Computed values

| compound | symmetry | functional | heat of formation [eV/atom] | lab value |
|---|---|---|---|---|
| Li5CuSbAs | No. 51 | r2SCAN+rVV10 | -0.62 | - |
| MoO3 | Pm-3m | DFT-r2SCAN | -1.95 | MoO3 (Pnma): formation enthalpy -745.3 kJ/mol (298 K, Kubaschewski thermochemical tables) |
| potassium arsenide (K3As7) | No. 146 | DFT-r2SCAN | -0.39 | - |
| Co2IBr5 | No. 92 | r2SCAN+rVV10 | -0.40 | - |